Computed values

Formula & Symmetry & Theory & Remark & Formation energy [eV/atom] & measured \\
\hline
TaW2Ru & Pm & DFT-PBEsol & - & 0.01 & - \\
CuSnGe2O6 & R3 & DFT-HSE06 & doubtful: it includes the strain energy of another functional's geometry & -1.27 & - \\
rhombohedral Ba$_3$GeS$_2$O$_3$ & R3m & DFT-PBEsol & - & -2.11 & - \\
NbOsAs & F-43m & DFT-HSE06 & - & -0.54 & - \\
monoclinic AlPt & C2/m & DFT-PBEsol & - & -0.98 & AlPt (P213): formation enthalpy -199.9 kJ/mol, or -1.036 eV/atom (quoted from the de Boer and Pretorius compilations) \\
Mg4Cu4AsP3 & I4mm & MACE-MPA-0 (machine-learned potential) & - & -0.40 & - \\
monoclinic AuAg$_2$Pd$_6$Mg$_3$ & C2/m & r2SCAN+D3(BJ) & - & -0.49 & - \\
Rb$_2$KTeH & P4/mmm, tetragonal & DFT (LDA) & - & -0.75 & - \\